Sr2Ca4SeTe5 (space group C2/m, monoclinic), +1% axial strain in the [010] direction | DFT-PBEsol | calculated energy gap: 1.37 eV
ZrPd5Ga (space group P4/mmm, tetragonal) | HISS | calculated energy gap: 0.00 eV
CuInSnTe4 (space group Imma, orthorhombic) | DFT-HSE06 | calculated energy gap: 0.00 eV
ScPt6Cd (space group P4/mmm, tetragonal), with the lattice vectors of ScPt6Zn | DFT-r2SCAN | calculated energy gap: 0.00 eV
ZrCu2Sn (space group P63/mmc, hexagonal), -3.6% (0001) biaxial strain, out-of-plane dimension fixed | DFT-HSE06 | calculated energy gap: 0.00 eV
AlIn2GaP3Sb (space group Pm, monoclinic) | B3LYP | calculated energy gap: 1.51 eV
C14H8O2 (space group P21/c, monoclinic), 1 GPa | SCC-DFTB+LJ (tight binding) | calculated energy gap: 2.19 eV
N (space group Immm) | MS0 | calculated energy gap: 8.24 eV; vs measured: N2 (Pa-3): optical gap 8.5 eV (film, 6 K, VUV absorption)
In5AlP4Sb2 (space group Cm, monoclinic), +1% axial strain in the [010] direction | DFT-HSE06 | calculated energy gap: 0.49 eV
Ba2Pt3HgSn4 (space group P-4m2, tetragonal) | DFT (LDA) | calculated energy gap: 0.00 eV
Ba2InSbP (space group P21/m), at 0.5 GPa | DFT-PBEsol | calculated energy gap: 0.00 eV
InGaO3 (space group Cmc21), +2% biaxial strain in the (010) plane | rev-vdW-DF2 | calculated energy gap: 1.20 eV; vs measured: unstrained InGaO3 (β-Ga2O3 type, C2/m): band gap 3.3 eV (approximate)
Ni2AgIn2 (space group P3m1, trigonal) | r2SCAN+rVV10 | calculated energy gap: 0.00 eV
Zr3Ir2PdAl3 (space group P-62m, hexagonal), with the lattice vectors of Zr3Co2PdAl3 | DFT-HSE06 | calculated energy gap: 0.00 eV
TaO2 (space group I41/a) | DD-r2SCANH | calculated energy gap: 1.39 eV; vs measured: TaO2 (P42/mnm): band gap 0.3 eV (film, spectroscopic ellipsometry)
Sc2Si4O11 (space group P-1), at 3 GPa | evGW0@r2SCAN | calculated energy gap: 7.60 eV
NbCo3B2 (space group P6/mmm, hexagonal) | HSE12s | calculated energy gap: 0.00 eV
Ga4Al3As7 (space group C2, monoclinic), C2 ordered phase, 62% dissimilar pairs | HSE06@PBE | calculated energy gap: 1.81 eV
Ta2MoOs (space group Fm-3m), +1.5% biaxial strain in the (111) plane | DFT-HSE06 | calculated energy gap: 0.00 eV
C11H24Cl6In2Te2 (space group P-1, triclinic) | LC-ωPBE | calculated energy gap: 9.77 eV
FeGaI6 (space group Cm, monoclinic), 0.5 GPa | HSE06+D3 | calculated energy gap: 1.98 eV
InAl3P4 (space group Amm2), +1% biaxial strain in the (100) plane | OFR2 | calculated energy gap: 1.39 eV
C5H4P2O3Te2 (space group P-1, triclinic) | DFT (LDA) | calculated energy gap: 0.65 eV
neon (Ne) (space group Fm-3m, cubic), 4.5 GPa | r2SCAN+D3(BJ) | calculated energy gap: 14.07 eV; vs measured: Ne (solid, Fm-3m) at ambient pressure: band gap 21.3 eV
In2Ge2O7 (space group Fd-3m), +2.4% uniaxial strain along [110] | revM06 | calculated energy gap: 5.18 eV; vs measured: unstrained In2Ge2O7 (C2/m): band gap 4.43 eV
Hf2Ta2SSe7 (space group P3m1) | r2SCAN+D3(BJ) | calculated energy gap: 0.00 eV
LuAg5 (space group C2/m, monoclinic) | DFT-r2SCAN | calculated energy gap: 0.00 eV
TiMo4Al (space group C2/m, monoclinic) | BEEF-vdW | calculated energy gap: 0.00 eV
CaClI (space group C2/m, monoclinic) | HSE06+D3(BJ) | calculated energy gap: 5.31 eV
Ti3MoRu3Co (space group P4mm), +2% biaxial strain in the (100) plane | DFT (LDA) | calculated energy gap: 0.00 eV
B1 burnt lime, -1.2% axial strain in the [110] direction | PBE0 | calculated energy gap: 6.00 eV; vs measured: unstrained CaO (Fm-3m): band gap 7.03 eV
Co3NiAl4 (space group P3m1, trigonal) | DFT-HSE06 | calculated energy gap: 0.00 eV